DFT results

hexagonal vanadium gallium carbide V3Ga2C2(10-10) (space group No. 194)
functional: r2SCAN
work function: 4.26 eV

orthorhombic copper indium tin sulfide CuInSnS4 (space group No. 74)
functional: r2SCAN
bulk modulus: 79 GPa

cubic Ag3TaTe2Se2(1 1 0) (space group No. 216)
functional: r2SCAN+rVV10
ionization potential: 5.74 eV

monoclinic GeSi4H2Br (space group No. 12)
functional: r2SCAN+rVV10
density: 2.71 g/cm³
cohesive energy: 3.77 eV/atom

triclinic Ag16PbMg7Ge8Se32 (space group No. 1)
functional: HSEsol
density: 5.31 g/cm³

famatinite (Cu3SbS4)
functional: r2SCAN+rVV10
density: 4.79 g/cm³
cohesive energy: 3.73 eV/atom
states at Fermi level: 0.128 per eV per atom
measured: density 4.687 g/cm³ (famatinite, 299 K, X-ray density)

B2 RuAl (space group No. 221)
functional: r2SCAN
shear modulus: 117 GPa
Young's modulus: 299 GPa
measured: shear modulus 106 GPa (polycrystal, experimental column of Table 8), Young's modulus 271 GPa (polycrystal, experimental column of Table 8)

rhombohedral tin selenide Sn3Se4 (space group No. 166)
functional: r2SCAN+rVV10
elongation of the equilibrium shape: 1
flatness of the equilibrium shape: 2.07
share of the equilibrium shape on its main form of face: 39 %
mean surface energy of the equilibrium shape: 0.27 J/m²
formation energy of a 5 nm particle: -0.361 eV per atom
sphericity of the equilibrium shape: 0.85

Pt3P (space group P2221)
functional: a learned potential, on a structure that the potential relaxed and DFT didn't
volume by a learned potential, on a structure that it relaxed and DFT didn't: 15.75 Å³ per atom
formation energy by a learned potential, on a structure that it relaxed and DFT didn't: -0.165 eV per atom
energy above rivals by a learned potential, on a structure that it relaxed and DFT didn't: 153 meV per atom

tetragonal manganese rhodium zinc antimonide MnRh2ZnSb (space group No. 129)
functional: r2SCAN
remark: the magnetic order is undecided
largest atomic moment: 4.15 μB
magnetisation: 0.66 T
size of the spin polarisation at Fermi level: 13 %
lead of parallel spins over the best other order: -0.9 meV per magnetic atom

trigonal TeSe3 (space group No. 152)
functional: r2SCAN+rVV10
density: 5.24 g/cm³
energy above competing phases: 35 meV/atom
cohesive energy: 2.61 eV/atom

trigonal nickel titanium telluride NiTi4Te8 (space group No. 156)
functional: r2SCAN
shear modulus: 26 GPa
Young's modulus: 64 GPa

triclinic Bi2O(SeO3)2(0 0 1) (space group No. 2)
functional: r2SCAN+rVV10
semilocal ionisation energy: 6.46 eV
semilocal electron affinity: 3.20 eV

monoclinic GeSi2O6 (space group No. 5)
functional: HSE06
calculated least direct gap: 6.96 eV

trigonal Ti7Si3N9 (space group No. 156)
functional: r2SCAN
energy of formation: -1.58 eV per atom

tetragonal Mg-Pt-Au-Sn compound Mg9PtAu8Sn9 (space group No. 119)
functional: r2SCAN
shear modulus: 32 GPa
Young's modulus: 84 GPa

triclinic GdGe39AsTe7Se32 (space group No. 1)
functional: r2SCAN
density: 5.29 g/cm³
energy above competing phases: 84 meV/atom
cohesive energy: 3.37 eV/atom

monoclinic calcium nickel oxide Ca4Ni3O10(0 1 0) (space group No. 14)
functional: r2SCAN
remark: on (010), C next to Ni, H to Ni and O
barrier to splitting gaseous CH4 in the try's functional: 0.47 eV
barrier to splitting adsorbed CH4 in the try's functional: 0.65 eV
transition-state energy for splitting CH4 in the try's functional: 0.47 eV

Hf11Au6N6 (space group Cmcm), (010) surface
functional: r2SCAN
adsorption energy of whole H2O in r2SCAN: -1.17 eV

orthorhombic bismuth rhenium oxide BiReO4 (space group No. 63)
functional: r2SCAN
bulk modulus: 148 GPa

cubic actinium oxide Ac2O3 (space group No. 206)
functional: r2SCAN+rVV10
density: 8.16 g/cm³
energy above competing phases: 33 meV/atom
cohesive energy: 6.85 eV/atom
measured: Ac2O3 (hexagonal, P-3m1): density 9.19 g/cm³ (293 K)

hexagonal molybdenum technetium carbide Mo2Tc2C3 (space group No. 187)
functional: the RPA on formation and cohesion (on r2SCAN's orbitals)
formation energy by the RPA: -0.12 eV per atom
cohesive energy by the RPA: 6.95 eV per atom

tetragonal tantalum tungsten germanide TaW2Ge (space group No. 129)
functional: r2SCAN
energy of formation: -0.04 eV per atom

LaNiGe2 (space group Cmcm), (131) surface, no spin
functional: r2SCAN
work function: 3.65 eV